Calculated properties

Task: estimate the LAK result for Al₅As₂Sb₃ (100) (#119) (8.5 Å thick film).
Answer: electron affinity 4.0 eV

Q: What does r²SCAN give for the (100) surface of CsCuCl2Br (Cmcm) (14.5 Å film)?
A: The magnetic moment is 0.2 μB per atom.

Q: What does r²SCAN give for PdSe2 (Pa-3) (remark: doubtful: it includes the strain energy of another functional's geometry)?
A: The formation energy is -0.3 eV per atom.

Task: estimate the PBEsol result for BaPbTi2O6 (Amm2).
Answer: volume 13 Å³ per atom

Q: What does WC give for delta-TiN (110) (7.5 Å thick film)?
A: The work function is 2.9 eV.
When TiN (Fm-3m) is measured, the work function is 4.7 eV.

Q: What does WC give for a neutral vacant N site (next to 3 Mo and 3 W) in WMo₃N₄ (#164) (32-atom cell, chemical potentials of the pure elements) (remark: doubtful: it includes the strain energy of another functional's geometry)?
A: The formation energy is 1.9 eV.

Task: estimate the PBE result for a neutral Al vacancy in Fe2AlB2 (Cmmm) (25-atom cell).
Answer: largest shift of a host atom 0.071 Å

Task: estimate the LDA result for a (112̄0)-oriented slab of TaN (~7 Å thick, outermost Ta replaced by V) (remark: doubtful).
Answer: density of states within about 0.2 eV of the Fermi level 0.761 states/eV per atom, largest spin moment on one atom 0.006 μB and spin polarisation near the Fermi level 7.50 %

Task: estimate the rev-vdW-DF2 result for Ta₂MoCo (110) (#225) (4.5 Å thick film).
Answer: density of states within about 0.2 eV of the Fermi level 1.339 states/eV per atom and largest spin moment on one atom 0.000 μB

Q: What does HSE06@PBE give for Cd₃ZnSe₂Te₂ (010) (#8) (4.4 Å thick film)?
A: The calculated smallest direct gap is 2.716 eV.

Task: estimate the r2SCAN+rVV10 result for a P substitutional on S (next to 3 Mo) in MoCrS₂Se₂ (#156) (doped with 12.5% phosphorus).
Answer: calculated gap between filled and empty levels 0.000 eV

Task: estimate the PET-OMat-S (machine-learned potential) result for PtInGa (110) (#216) (4.4 Å thick film).
Answer: surface energy 0.7 J/m²

Task: estimate the PET-OMat-S (machine-learned potential) result for MgZn (Amm2) (remark: doubtful: it relaxed to a cell whose proportions differ from the given one's by over 8%).
Answer: energy of mixing from Zn and Mg in the P63/mmc structure -46.46 meV/atom

Q: What does MACE-MPA-0 (machine-learned potential) give for YNbO4 (P21)?
A: The volume is 13 Å³ per atom.
Experiment gives YNbO4 (C2/c) a volume of 12.22 Å³/atom (diffraction).

Task: estimate the PBEsol result for TaTiZnSi (#69).
Answer: volume 15 Å³ per atom

Q: What does PET-OMat-S (machine-learned potential) give for RuIrGaAl (110) (#99) (4.2 Å thick film)?
A: The surface energy is 1.9 J/m².